When BeO (P63mc) is measured, the volume is 6.90 Å³/atom (diffraction).
Q: What does PBEsol+D3 give for wurtzite BeO in P63mc?
A: The volume is 7 Å³/atom.

Q: What does HSE12s give for ZrTa3Si2Ge2Te4 in Fmm2?
A: The DOS within ~0.4 eV of EF is 0.324 states/eV per atom.

Task: estimate the Stillinger-Weber (force field) result for HgZn4SeTe4 in Cm (+0.75% biaxial strain in the (001) plane).
Answer: min. optical phonon freq. at Γ (imag. as negative) 41.92 cm-1

Q: What does HSE12 give for Sc3AlC in P6_3/mmc (on the lattice of Sc3AlO)?
A: The DOS within ~0.2 eV of EF is 0.138 states/eV per atom.

Q: What does PBEsol give for KAu2PSe4 in I222 (at 6 GPa)?
A: The volume is 22 Å³/atom.

Task: estimate the PBEsol result for Ti4Nb3 in R-3m.
Answer: DOS within ~0.2 eV of EF 1.510 states/eV per atom, Voigt–Reuss–Hill shear modulus 25.38 GPa, E_Hill 71.67 GPa, elastic modulus C11 184.4 GPa, elastic modulus C12 99.72 GPa and elastic modulus C13 118.1 GPa

Q: What does EAM (force field) give for Ni3Cu in P4/mmm?
A: The min. optical phonon freq. at Γ (imag. as negative) is 146.7 cm-1.

Q: What does r2SCAN give for AlB2As3 in I-4m2 (at 2.5 GPa)?
A: The min. optical phonon freq. at Γ (imag. as negative) is 110.0 cm-1, the isotropic average of the lattice thermal conductivity tensor at 300 K is 102.2 W m⁻¹ K⁻¹, the phonon thermal conductivity κph in the plane normal to c at 300 K is 118.3 W m⁻¹ K⁻¹ and the isotopically pure lattice thermal conductivity κ_pure at 300 K, averaged over x, y and z is 104.3 W m⁻¹ K⁻¹.

Q: What does r2SCAN give for RbAlF4 in P4/mmm?
A: The formation enthalpy is -3.7 eV per atom.

Task: estimate the PBEsol result for CaCo2Si2 in I4/mmm (+1% uniaxial strain along [110]) (remark: without LO-TO splitting).
Answer: highest Γ-point phonon frequency 399 cm-1

Task: estimate the PBEsol result for B7P2As3Sb2 in R3m (remark: doubtful).
Answer: average high-frequency dielectric constant 10.30 and directionally averaged long-wavelength refractive index 3.209

Q: What does r²SCAN+SOC give for BaCaIr2Ge6 in Amm2 (at 3 GPa)?
A: The DOS within ~0.2 eV of EF is 0.355 states/eV per atom.

Task: estimate the PET-OMat-S (machine-learned potential) result for TaPt3Zn2 in P4/mmm.
Answer: Voigt–Reuss–Hill shear modulus 69.13 GPa, E_Hill 184.0 GPa, elastic modulus C11 295.9 GPa, elastic modulus C12 105.6 GPa, elastic modulus C13 153.5 GPa and elastic modulus C33 218.7 GPa

Q: What does PBEsol give for Nb2PtAu in P4/mmm?
A: The Voigt–Reuss–Hill shear modulus is 96.53 GPa, the E_Hill is 253.8 GPa, the elastic modulus C11 is 285.4 GPa, the elastic modulus C12 is 195.4 GPa, the elastic modulus C13 is 187.4 GPa and the elastic modulus C33 is 348.8 GPa.

Task: estimate the SevenNet-0 (machine-learned potential) result for cubic CsYbCl3 (remark: without LO-TO splitting).
Answer: highest Γ-point phonon frequency 216 cm-1

Task: estimate the PBEsol result for TlAsF6 in R-3 (-3% biaxial strain in the (11-20) plane).
Answer: strain energy per atom 3.391 meV/atom and average in-plane stress (tensile positive) -1.285 GPa